DFT results

When Rb2LiMnH6 (P-3m1) is calculated with PBEsol, the elastic constant C44 is 5.07 GPa, the largest spin moment on one atom is 1.659 μB, the Poisson's ratio (Hill average) is 0.248, the longitudinal speed of sound in a polycrystal is 3.350 km/s, the transverse speed of sound in a polycrystal is 1.940 km/s and the elastic Debye temperature is 263.5 K.
We ran mBEEF on a neutral Bi-on-Ca antisite (BiCa) (site 1 of 2) in Ca2SnBiO6 (R3) (30-atom cell, from the pure elements) (remark: doubtful: it includes the strain energy of another functional's geometry) and found that its formation energy is 4.07 eV.
When Pb7S3SeTe3 (Cm) is calculated with r²SCAN, the lattice constant a is 7.641 Å, the lattice constant b is 4.415 Å and the lattice constant c is 25.33 Å.
We ran HSE06 on PtPdCu2 (110) (Fm-3m) (6.3 Å film) (remark: doubtful: it includes the strain energy of another functional's geometry) and found that its surface energy is 1.53 J/m2.
We ran SevenNet-0 (machine-learned potential) on γ-MnO2 (001) (C2/m) (15.0 Å film) (remark: not the ground state) and found that its surface energy is 0.55 J/m2.
We ran HISS on neutral H at an interstitial site (H(i)) in Y2MnNiO6 (C2/m) (40-atom cell) and found that its calculated widest gap near the Fermi level is 3.286 eV, its calculated gap between filled and empty levels is 3.286 eV, its net spin moment of the cell is 21 μB and its largest spin moment on one atom is 2.867 μB. Measurements on Y2MnNiO6 (P21/c) find an optical gap of 1.68 eV (assuming direct allowed transitions, at an unstated temperature, from a Tauc plot of absorption, on a polycrystal with some impurity phases).
When the (010) surface of Pb2Sn2SeTe3 (C2/m) (6.7 Å film) is calculated with r2SCAN+rVV10 (remark: doubtful: it includes the strain energy of another functional's geometry), the surface energy is 0.60 J/m2.
We ran PET-OMat-S (machine-learned potential) on ordered Hf2TiSi1.5Ge0.5 (Amm2) and found that its volume is 17.5 Å³/atom.